- SrAu$_{6}$Zn (P4/mmm): r2SCAN states at the Fermi level 0.36 per eV per atom
- CsICl$_{2}$ (R$\bar{3}$m): r2SCAN+rVV10 volume 34.3 Å³/atom; vs experimental value: volume 35.27 Å³/atom (diffraction)
- PdZn$_{11}$In (C2/m): r2SCAN formation energy -0.05 eV/atom
- ZrAl$_{2}$B$_{28}$ (P1): HSE06 calculated band gap 0.55 eV
- BaZnFeF$_{7}$ (P2$_{1}$/c): r2SCAN+U elastic constant (C46) -7.4 GPa
- K$_{2}$NaTiF$_{6}$ (Immm): HSE06 calculated band gap 3.23 eV
- Hf3PdC (Cmcm): r2SCAN states at Fermi level with spin-orbit coupling 0.55 per eV per atom
- CsBaPuO$_{4}$ (I4mm): r2SCAN hole mass (in the ab plane) 3.0 m_e
- C$_{17}$H$_{18}$O$_{4}$ (Cc): r2SCAN+rVV10 shifted to the HSE06 gap refractive index at 589 nm (perpendicular to the ab plane) 1.72, refractive index at 589 nm (along b) 1.85, refractive index at 589 nm (along a) 2.01
- CeScCl$_{5}$ (P2$_{1}$/m): r2SCAN+U energy above hull 57 meV/atom, density 3.48 g/cm³
- Sr$_{2}$VN$_{3}$ (Cmcm): r2SCAN field gradient Vzz (Sr) -4.55 ×10²¹ V/m², field gradient's asymmetry (Sr) 0.95, quadrupole coupling size (Sr) 33.5 MHz, highest NQR line (Sr) 5.16 MHz, field gradient Vzz (V) -5.29 ×10²¹ V/m², field gradient's asymmetry (V) 0.50
- Rb2ScSe3 (Cmcm): r2SCAN+rVV10 unscreened plasma energy of free electrons 3.02 eV, least unscreened plasma energy over polarisations 0.01 eV, lowest plasmon 2.46 eV, interband onset 2.97 eV, width of clear window above plasmon 0.51 eV, sunlight absorbed by an opaque piece 67 %
- VMn$_{4}$Al$_{3}$ (P4/mmm): r2SCAN states at the Fermi level per eV per atom of its element (V 3d) 0.31, states at the Fermi level per eV per atom of its element (Mn 3d) 0.52, states at the Fermi level per eV per atom of its element (Al 3p) 0.19
- Fr$_{2}$PdBr$_{5}$ (P4/mmm): HSE06 sizes of the largest moments within atomic spheres (Pd) 0.38 μB
- K$_{2}$CeSc$_{2}$S$_{6}$ (C2/m): r2SCAN+rVV10 shifted to the HSE06 gap calculated onset above band gap 0.38 eV, onset of direct absorption at 10 per μm 3.04 eV, direct absorption at 589 nm 0.00 per μm, efficiency of an ideal solar cell 0.5 μm thick by direct absorption 6.6 %
- WPdPt$_{6}$ (P4/mmm): r2SCAN states at the Fermi level 0.75 per eV per atom
- TiV$_{3}$Al$_{2}$ (P4/nmm): r2SCAN+SOC orbital moments (spins along c, Ti) -0.011 μB, orbital moments (spins along a, Ti) -0.009 μB
- WNi$_{6}$Sb (Pmm2): r2SCAN reflectance (450 nm) 61 %, reflectance (550 nm) 60 %, reflectance (633 nm) 60 %, reflectance (650 nm) 61 %
- Ba$_{2}$Zn$_{2}$F$_{9}$ (Pnma): HSE06 hole mass in the heaviest direction 36 m_e, hole density of states mass 5.9 m_e, effective density of valence states at 300 K 3.6e+20 per cm³
- Na$_{2}$AgNpSe$_{4}$ (P2/m): r2SCAN nearest neighbours (Ag–Se) 2.74 Å, nearest neighbours (Np–Se) 2.75 Å, nearest neighbours (Na–Se) 2.97 Å
- KIn5Br6 (C2/m): r2SCAN+rVV10 band centre from the valence band top (filled shells, Br 4p) -2.98 eV
- Rb$_{6}$AuCl$_{4}$ (Cmcm): r2SCAN+rVV10 calculated band gap with spin-orbit coupling 0.00 eV
- Hg$_{6}$As$_{2}$Br$_{2}$Cl (P$\bar{1}$): r2SCAN+rVV10 mean Bader basin volume (Hg) 27.1 Å³, mean Bader basin volume (As) 23.4 Å³, mean Bader basin volume (Br) 31.0 Å³, mean Bader basin volume (Cl) 28.0 Å³
- Na2InVBr6 (P1): r2SCAN+U+rVV10 formation energy -1.23 eV/atom